Calculated properties

## cotunnite-type barium dihydride
DFT (PBE) results
density: 4.173 g/cm³
mean distance to the nearest neighbour: 2.664 Å
lattice constant a: 6.814 Å
lattice constant b: 4.154 Å
lattice constant c: 7.837 Å
mean distance from the H site to its first shell of neighbours: 2.724 Å
lab value: density 4.21 g/cm³ (298 K), a = 6.782, b = 4.16, c = 7.843 Å (orthorhombic cotunnite-type, 298 K, Pnma setting, neutron powder diffraction, on the paper's own axes)

## Ge3Si3N8 in R-3m, +3.6% uniaxial strain along [1-100]
DFT (PBEsol) results
remark: doubtful
energy relative to the unstrained cell: 18.02 meV/atom

## NbRuBa2O6 in P4/mmm, no. 123, at 1.5 GPa
DFT (PBEsol) results
volume: 12.9 Å³ per atom

## Bi8Te9 in R-3m, -1% biaxial strain in the (0001) plane
rVV10 results
volume: 35.9 Å³ per atom
lab value: unstrained Bi8Te9 (R-3m): volume 34.02 Å³/atom (diffraction)

## Ni2PdCoGe4 in Pm, no. 6, (001) in-plane biaxial strain of -2.4%
DFT (PBEsol) results
longest distance from Ge to its first shell of neighbours: 2.713 Å
strain normal to the (001) plane: 2.869 %

## BaRu3O6 in R3m, on the lattice of BaNb3O6
DFT (PBEsol) results
mean distance to the nearest neighbour: 1.981 Å
mean distance from the Ru site to its 6 nearest neighbours: 2.208 Å

## Zr2GeSiO8 in I-4, no. 82, uniaxially strained by -2.4% along [001]
rigid-ion Morse (force field) results
energy relative to the unstrained cell: 6.875 meV/atom
uniaxial stress, positive in tension: -9.254 GPa

## Al2NP in R3m, no. 160
MACE-MPA-0 (machine-learned potential) results
volume: 15.2 Å³ per atom